Computed values

PBEsol+U predicts that an isolated sheet of CoCrCl6 (uniaxially strained by +4% along a shortest lattice vector) (remark: doubtful: the run may have ended in a false, metastable or unconverged electronic or spin state) has a maximum site-projected spin moment of 2.813 Bohr magnetons.
GGA-PBE gives a sheet of GeS (+1% biaxial strain in its plane) (remark: doubtful: it relaxed to a cell whose proportions differ from the given one's by over 8%; without LO-TO splitting) a highest-frequency Γ mode without LO–TO splitting of 338 cm-1.
PBE+D3(BJ) gives GaSe (P63/mmc, hexagonal) (from an initial WZ structure) an atomic volume of 24.5 Å³ per atom. Experiment gives GaSe (P-6m2) a volume of 24.14 Å³/atom (diffraction).
GGA-PBEsol predicts that Hf2Zr2WC5 (R-3m) (+1% biaxial strain in the (0001) plane, other dimensions held) has a DOS within ~0.2 eV of E_F of 0.232 states/eV per atom, an E(ε) − E(0) of 4.630 meV/atom and a mean biaxial stress (tension positive) of 6.198 GPa.
r²SCAN gives GaSc3O6 (R3, rhombohedral) an atomic volume of 11.2 Å³ per atom.
r²SCAN+rVV10 predicts that Zr2SnTiO8 (I-42m, tetragonal) has a computed band gap E_g of 2.69 eV.
PET-MAD-S 1.6 (machine-learned potential) predicts that ordered CdSe0.5Te0.5 (P-4m2, tetragonal) (remark: without LO-TO splitting) has a highest-frequency Γ mode without LO–TO splitting of 160 cm-1.
revPBE predicts that ordered LiTa0.5Nb0.5O3 (R3, rhombohedral) (remark: doubtful: it includes the strain energy of another functional's geometry) has an E_f of -2.48 eV atom⁻¹.
rev-vdW-DF2 predicts that PbGeO2 (P4/nmm, tetragonal) has a minimum optical phonon frequency ω_min at the Γ point (imaginary modes negative) of -112.0 cm-1.
GGA-PBEsol predicts that LaYAl2O6 (I-42m, tetragonal) (+2% (100) biaxial strain) has a computed band gap E_g of 3.41 eV.
GGA-PBE predicts that Sc2AgCuCl8 (P-4, tetragonal) (+1.5% (110) biaxial strain) (remark: doubtful) has a hole eff. mass (directional harmonic avg.) of 6.088 m_e.
r²SCAN+rVV10 gives cerussite (PbCO3) (+1% (001) biaxial strain) an electron effective mass of 0.64 m_e.